First-principles data

Ge2 Ta1 Ti1 (space group P2/m, #10)
functional: PBEsol
isotropic Poisson ratio (VRH): 0.304
aggregate compressional wave velocity V_P: 4.996 km s⁻¹
isotropic aggregate V_S: 2.653 km s⁻¹
elastic Debye temperature θ_D: 350.4 K

chalcostibite CuSbS2 (space group Pnma)
functional: LDA
mean atomic volume: 19.6 Å^3/atom
lab value: volume = 20.70 Å³/atom (diffraction)

Al2 Mg1 Se4 (space group R3̄m, #166)
functional: rev-vdW-DF2
formation energy: -0.99 eV per atom

Be2SSe (space group P-4m2), at 4 GPa
functional: HSE06
computed band-gap energy: 3.29 eV

Br1 In1 S1 (space group P3m1, #156)
functional: r²SCAN+D3(BJ)
remark: without LO-TO splitting
top zone-centre optical mode: 281 cm-1

Au1 Ni1 Pb2 (space group P3̄m1, #164), -3.6% equibiaxial strain in (101̄0)
functional: PET-MAD-S 1.6 (machine-learned potential)
strain energy E_s: 20.90 meV/atom
average in-plane stress (σ_xx + σ_yy)/2 (tensile > 0): -4.441 GPa

YNi2In (space group R-3m)
functional: HSE06
B_0: 80 GPa

TaNbSi2C4 (space group P3m1), -4.5% biaxial strain in the (10-10) plane
functional: PBEsol
lowest zone-center optical phonon frequency (negative if imaginary): 50.32 cm-1

O5 Sr1 W1 Zn1 (space group C2/c, #15)
functional: PBEsol
formation energy: -2.34 eV per atom

Ba1 O3 Pd1 (space group P6₃mc, #186), -1.2% uniaxial strain parallel to [112̄0]
functional: PBEsol
static ε_r: 14.8

BaAg2Sn3 (space group P6/mmm)
functional: MS-PBEl
mean atomic volume: 26.9 Å^3/atom

Al3 As4 In2 P1 (space group I4̄m2, #119), P = 4 GPa
functional: r²SCAN
relative volume change: -4.933 %

Al4 Ni3 Rh1 (space group Im3̄m, #229)
functional: r²SCAN
mean atomic volume: 12.2 Å^3/atom

La1 O3 Y1 (space group P6̄m2, #187)
functional: MS2
computed lowest direct band-gap energy E_dir: 2.393 eV

FrBr2 (space group C2/m)
functional: r²SCAN
CBM effective mass: 1.07 m_0

Ta2AgCu5 (space group P4/mmm)
functional: r²SCAN
mean atomic volume: 13.6 Å^3/atom

Au2 Hf1 Sc2 (space group P3̄m1, #164)
functional: TM
formation energy: -0.31 eV per atom

Ag3 Ba2 P1 (space group Pmm2, #25)
functional: r²SCAN+rVV10
remark: doubtful: it includes the strain energy of another functional's geometry
formation energy: -0.51 eV per atom

Ga2 Mg1 N4 Sn1 (space group Pmm2, #25)
functional: PET-MAD-S 1.6 (machine-learned potential)
lowest zone-center optical phonon frequency (negative if imaginary): 134.2 cm-1
directionally averaged lattice thermal conductivity κ_L at 300 K: 48.86 W/(m·K)
isotropic average of the lattice thermal conductivity tensor at 300 K in the absence of isotopic disorder: 53.17 W/(m·K)

Al3 Ba1 Ga4 (space group P4/mmm, #123)
functional: vdW-DF-C09
mean atomic volume: 21.6 Å^3/atom

Bi1 In1 Se4 (space group P2/c, #13)
functional: r²SCAN
avg. NN distance at the Se site (3 neighbors): 2.759 Å

rock-salt MgSe
functional: PET-OMat-S (machine-learned potential)
mean atomic volume: 20.9 Å^3/atom

As1 Ga1 In4 Sb4 (space group R3m, #160)
functional: optB88-vdW
DOS within ~0.2 eV of E_F: 0.046 states/eV per atom

L12 FePt₃, +0.8% equibiaxial strain in (001)
functional: MEAM (force field)
remark: not the ground state; without LO-TO splitting
top zone-centre optical mode: 213 cm-1